First-principles data

Crystal	Symmetry	Case	Theory	Result	experiment
orthorhombic Nb2WMoSe8	Imm2, orthorhombic	+2% isotropic strain within the (010) plane	GFN1-xTB (tight binding)	density of states within about 0.4 eV of the Fermi energy 0.538 states/eV per atom; total energy per atom referenced to zero strain 6.693 meV/atom; average in-plane stress (tensile positive) 2.736 GPa	-
tetragonal Hf3Zr3TiN7	I4mm, tetragonal	-	PET-MAD-S 1.6 (machine-learned potential)	volume per atom 11.6 Å3/atom	-
tetragonal Cs2AgYCl6	P4/mmm, tetragonal	-	HSE06	calculated minimum direct band gap 3.807 eV	-
trigonal FeNiSbCl	P3m1, trigonal	-	PBEsol	density of states within about 0.2 eV of the Fermi energy 0.649 states/eV per atom; Fermi velocity averaged over the Fermi surface 1.795 10⁵ m/s; spin polarisation of the electronic states near the Fermi level -0.74 %; largest on-site spin moment 2.524 μB	-
half-Heusler lithium zinc phosphide	-	-	PET-OMat-S (machine-learned potential)	volume per atom 15.8 Å3/atom	volume = 16.08 Å³/atom (diffraction)
TiBr3 (titanium tribromide)	-	2D slab, +1.5% uniaxial strain along the shortest lattice vector, other dimensions fixed	PBEsol	vacuum work function 4.87 eV	-
monoclinic Ni2GeSi	P21/m, monoclinic	-2% isotropic strain within the (001) plane	PBEsol	density of states within about 0.4 eV of the Fermi energy 0.306 states/eV per atom; total energy per atom referenced to zero strain 9.785 meV/atom; average in-plane stress (tensile positive) -5.892 GPa	-
CdZnTe2	P3m1	-	HSE06@PBE	calculated band gap E_g 1.61 eV	-